DFT results

Within MACE-MPA-0 (machine-learned potential), YbAu3 (Pmmn) is found to have a ΔEf of -0.7 eV per atom.
Ni3Al3Ga (R-3m) was studied in MACE-MPA-0 (machine-learned potential), where its G_Hill equals 59.73 GPa, its VRH-averaged elastic modulus E equals 156.8 GPa, its elastic constant C11 equals 234.9 GPa, its elastic constant C12 equals 102.4 GPa, its elastic constant C13 equals 80.65 GPa and its elastic constant C33 equals 259.9 GPa.
A neutral vacant palladium site (next to 2 Ge and 9 Pd) in Pd4Ge (Cmmm) (30-atom simulation cell) was studied in DFT (r2SCAN), where its density of states N(E) averaged over approximately EF ± 0.4 eV equals 0.436 states/eV per atom.
A lutetium-for-barium substitution (site 1 of 2) in BaTiO3 (BTO) (C222_1) (1/6 substitution) was studied in DFT (r2SCAN) (remark: doubtful: the result may have an error that comes from the set-up or the analysis), where its average bond length at the dopant site (12 nearest neighbors) equals 2.789 angstrom.
Bi2O2Se (bismuth oxyselenide) (C2/c) was studied in DFT-PBEsol, where its ΔEf equals -0.9 eV per atom. In experiments on Bi2O2Se (I4/mmm), the formation enthalpy is -437.7 kJ/mol (298 K, temperature dependence of measured decomposition pressure).
The (10-10) facet of Cs2ScCoBr6 (P-3m1) (t_film = 13.1 Å) was studied in DFT (LDA), where its largest local spin magnetic moment μ_spin equals 1.965 Bohr magnetons.
The (110) facet of RhNiCu4 (P4/mmm) (t_film = 5.4 Å) was studied in MACE-MPA-0 (machine-learned potential), where its γ_surf equals 1.6 J m⁻².
Within DFT (r2SCAN), a neutral Ge interstitial in GeSi2 (Pm) (24-atom cell) is found to have a calculated E_gap (HOMO-LUMO) of 0.000 eV.
Within DFT (r2SCAN), La3LuCr4C2Si4 (Amm2) is found to have a density of states N(E) averaged over approximately EF ± 0.4 eV of 0.717 states/eV per atom and a mixing energy relative to La2Cr2CSi2 and Lu2Cr2CSi2 in the I4/mmm structure of 16.09 meV atom⁻¹.
Within DFT-PBEsol, the (100) facet of BeAg2SnS4 (I-4) (t_film = 5.6 Å) is found to have an electron affinity of 3.7 eV.
The (100) facet of GaB4As5 (Imm2) (t_film = 3.5 Å) was studied in DFT (r2SCAN), where its average nearest-neighbor distance ⟨dNN⟩ equals 2.020 angstrom, its slab thickness between the outermost nuclei equals 2.576 angstrom and its shortest interatomic contact equals 1.967 angstrom.
Within HSEsol, the (001) facet of Hf2CrN3 (I4/mmm) (t_film = 6.6 Å) is found to have a calculated Eg of 0.0 eV.
Within DFT-PBEsol, a gold-for-magnesium substitution in Mg2CdZn2O5 (I-4m2) (1/10 substitution) is found to have a total spin moment per cell of 0.994 Bohr magnetons and a largest local spin magnetic moment μ_spin of 0.186 Bohr magnetons.
Within MACE-MPA-0 (machine-learned potential), SrBiAs (Cmcm) (remark: without LO-TO splitting) is found to have a highest phonon wavenumber at q = 0 (without LO–TO splitting) of 133 cm-1.
Within DFT-PBEsol, the (100) facet of In2PSb (Ima2) (t_film = 10.9 Å) is found to have an ionisation energy of 4.8 eV.
Within r²SCAN-L, a selenium-for-antimony substitution in Al4As3Sb (I-42m) (1/4 substitution) is found to have an energy of substitution of 0.0 eV.